r2SCAN predicts that the scandium palladium silver oxide Sc3PdAg3O8 in C2/m has a calculated largest eigenvalue gap in the neighborhood of the Fermi level of 1.244 eV and a calculated energy gap between occupied and unoccupied states of 1.244 eV.
OFR2 predicts that carbon on the sulfur site (CS) in zincblende cadmium sulfide in F-43m (1 out of 16) has a calculated largest eigenvalue gap in the neighborhood of the Fermi level of 0.540 eV and a calculated energy gap between occupied and unoccupied states of 0.000 eV. In experiments on undoped CdS (sphalerite, F-43m), the band gap is 2.42 eV (298 K).
DSH gives a neutral zinc vacancy (VZn) (site 6 of 7) in cadmium zinc oxide CdZn7O8 in P3m1 (64-atom host supercell) a calculated largest eigenvalue gap in the neighborhood of the Fermi level of 0.989 eV, a calculated energy gap between occupied and unoccupied states of 0.851 eV, a net spin magnetisation per cell of 2 μB and a max. atomic spin moment ms of 0.551 μB.
r2SCAN gives Ir substituting for Bi in rhombohedral BiAlO3 (1 in 8) a calculated largest eigenvalue gap in the neighborhood of the Fermi level of 2.406 eV and a calculated energy gap between occupied and unoccupied states of 2.406 eV.
DD-r2SCANH predicts that gallium tantalate in Cmmm has a calculated largest eigenvalue gap in the neighborhood of the Fermi level of 4.478 eV and a calculated energy gap between occupied and unoccupied states of 4.478 eV. Experiment gives GaTaO4 (P2/c) a band gap of 4.61 eV (powder, diffuse reflectance).
PBEsol gives a neutral Ba vacancy (site 1 of 2) in Ba2F2BrI in P4mm (24-atom cell) a calculated largest eigenvalue gap in the neighborhood of the Fermi level of 2.998 eV and a calculated energy gap between occupied and unoccupied states of 0.452 eV.
r2SCAN0 gives antimony on the selenium site (SbSe) in Cd3ZnS2Se2 in Cmm2 (1 out of 8) (remark: doubtful) a calculated largest eigenvalue gap in the neighborhood of the Fermi level of 1.688 eV.
HSE06 gives Si2CN4 in Aea2 a calculated largest eigenvalue gap in the neighborhood of the Fermi level of 5.786 eV and a calculated energy gap between occupied and unoccupied states of 5.786 eV.
HSE06+D3(BJ) gives Ga substituting for As (site 1 of 2) in monoclinic As2Se3 in P21/c (1 in 16) a calculated largest eigenvalue gap in the neighborhood of the Fermi level of 1.913 eV and a calculated energy gap between occupied and unoccupied states of 1.913 eV. As measured, undoped As2Se3 (P21/c) has a band gap of 1.8 eV.
HSE06 gives tellurium on the selenium site (TeSe) (3-fold site) in Chevrel-phase Mo3Se4 (6.25% Te doping) a calculated largest eigenvalue gap in the neighborhood of the Fermi level of 1.393 eV and a calculated energy gap between occupied and unoccupied states of 0.098 eV. Experimentally, undoped Mo3Se4 (Chevrel phase, R-3) has a band gap of 0 eV (a metal, no gap).
r2SCAN50 gives strontium peroxide in Cmcm a calculated largest eigenvalue gap in the neighborhood of the Fermi level of 7.760 eV and a calculated energy gap between occupied and unoccupied states of 7.760 eV.
MGGAC gives tin on the phosphorus site (SnP) (site 1 of 5) in Ga5AlP5As in P3m1 (1 out of 15) a calculated largest eigenvalue gap in the neighborhood of the Fermi level of 1.445 eV and a calculated energy gap between occupied and unoccupied states of 0.000 eV.
mBJ predicts that the beryllium zinc telluride BeZn3Te4 in I-42m has a calculated largest eigenvalue gap in the neighborhood of the Fermi level of 2.736 eV and a calculated energy gap between occupied and unoccupied states of 2.736 eV.
HSE06 predicts that hydrogen on the fluorine site (HF) (site 3 of 3) in Ge2SnF8 in C2/m (1 out of 24) has a calculated largest eigenvalue gap in the neighborhood of the Fermi level of 4.932 eV and a calculated energy gap between occupied and unoccupied states of 4.932 eV.
HSE06 predicts that iodine on the chlorine site (ICl) in potassium yttrium chloride K3YCl6 in R-3 (1 out of 18) has a calculated largest eigenvalue gap in the neighborhood of the Fermi level of 5.622 eV and a calculated energy gap between occupied and unoccupied states of 5.622 eV.
PBEsol gives a neutral Sn vacancy in CsKZnSn in P21/m (32-atom cell) a calculated largest eigenvalue gap in the neighborhood of the Fermi level of 0.286 eV and a calculated energy gap between occupied and unoccupied states of 0.000 eV.
HSE06+D3(BJ) predicts that Ti substituting for Zr in ZrRuI6 in P31m (1 in 6) has a calculated largest eigenvalue gap in the neighborhood of the Fermi level of 1.962 eV and a calculated energy gap between occupied and unoccupied states of 1.962 eV.
AK13 predicts that I substituting for Se (site 3 of 3) in MgSe in R3m (1 in 12) (remark: doubtful) has a calculated largest eigenvalue gap in the neighborhood of the Fermi level of 2.926 eV. In the lab, undoped MgSe (zinc blende, F-43m) shows a band gap of 4.05 eV (300 K).
optB86b-vdW gives zinc on the aluminum site (ZnAl) in Ga3AlP3As in Pmm2 (1 out of 4) a calculated largest eigenvalue gap in the neighborhood of the Fermi level of 1.280 eV and a calculated energy gap between occupied and unoccupied states of 0.000 eV.
r2SCAN+D3(BJ) predicts that a neutral chlorine vacancy (VCl) in zincblende lithium chloride (54-atom host supercell) has a calculated largest eigenvalue gap in the neighborhood of the Fermi level of 4.171 eV and a calculated energy gap between occupied and unoccupied states of 1.308 eV. In experiments on undoped LiCl (phase not stated), the band gap is 9.4 eV (minimum gap).
PBE0 gives Cs2SrCdAs2 in P-4m2 a calculated largest eigenvalue gap in the neighborhood of the Fermi level of 1.864 eV and a calculated energy gap between occupied and unoccupied states of 1.864 eV.
r2SCAN gives phosphorus on the selenium site (PSe) (next to 4 Hg) in magnesium mercury selenide Mg3Hg2Se5 in I-4m2 (1 out of 25) a calculated largest eigenvalue gap in the neighborhood of the Fermi level of 0.990 eV and a calculated energy gap between occupied and unoccupied states of 0.000 eV.
HSE06 gives selenium on the tellurium site (SeTe) in 2H-molybdenum ditelluride in P6_3/mmc (6.25% Se doping) a calculated largest eigenvalue gap in the neighborhood of the Fermi level of 1.174 eV and a calculated energy gap between occupied and unoccupied states of 1.174 eV. Measurements on undoped MoTe2 (2H (alpha), P63/mmc) find a band gap of 0.96 eV (77 K, scanning tunneling spectroscopy).
HSE06 predicts that a neutral oxygen vacancy (VO) (site 4 of 6) in calcium carbonate-IIIb (40-atom host supercell) has a calculated largest eigenvalue gap in the neighborhood of the Fermi level of 4.844 eV and a calculated energy gap between occupied and unoccupied states of 4.844 eV.
HSE06 predicts that CsCuS in Cmcm has a calculated largest eigenvalue gap in the neighborhood of the Fermi level of 2.793 eV and a calculated energy gap between occupied and unoccupied states of 2.793 eV.
PBEsol predicts that Rb2Li2ZrTe4 in C2 has a calculated largest eigenvalue gap in the neighborhood of the Fermi level of 1.490 eV and a calculated energy gap between occupied and unoccupied states of 1.490 eV.
HSE06 gives platinum on the germanium site (PtGe) in chalcopyrite magnesium germanium arsenide (1 out of 8) (remark: doubtful) a calculated largest eigenvalue gap in the neighborhood of the Fermi level of 0.449 eV.
GAM predicts that gamma-InSe in R3m has a calculated largest eigenvalue gap in the neighborhood of the Fermi level of 0.558 eV and a calculated energy gap between occupied and unoccupied states of 0.558 eV. As measured, it has a band gap of 1.32 eV (rhombohedral, indirect).
HSE06 predicts that selenium on the bromine site (SeBr) (site 2 of 3) in cesium rubidium lithium bromide CsRbLi2Br4 in Amm2 (1 out of 16) has a calculated largest eigenvalue gap in the neighborhood of the Fermi level of 2.853 eV, a calculated energy gap between occupied and unoccupied states of 1.778 eV, a net spin magnetisation per cell of 1 μB and a max. atomic spin moment ms of 0.631 μB.
LDA gives a neutral germanium vacancy (VGe) (site 7 of 8) in Ge2SSe in Cm (48-atom host supercell) a calculated largest eigenvalue gap in the neighborhood of the Fermi level of 0.292 eV and a calculated energy gap between occupied and unoccupied states of 0.000 eV. Experiment gives undoped Ge2SSe (alloy, Pnma) a band gap of 1.38 eV (polarised absorption and photoreflectance).
DD-PBE0 predicts that Ba2GeAs2 in P2_1/c has a calculated largest eigenvalue gap in the neighborhood of the Fermi level of 0.886 eV and a calculated energy gap between occupied and unoccupied states of 0.886 eV.
HSE06 predicts that the tin titanium oxide SnTiO3 in P-1 has a calculated largest eigenvalue gap in the neighborhood of the Fermi level of 1.893 eV and a calculated energy gap between occupied and unoccupied states of 1.893 eV. Experiment gives SnTiO3 (R-3) a band gap of 1.82 eV (powder, diffuse reflectance).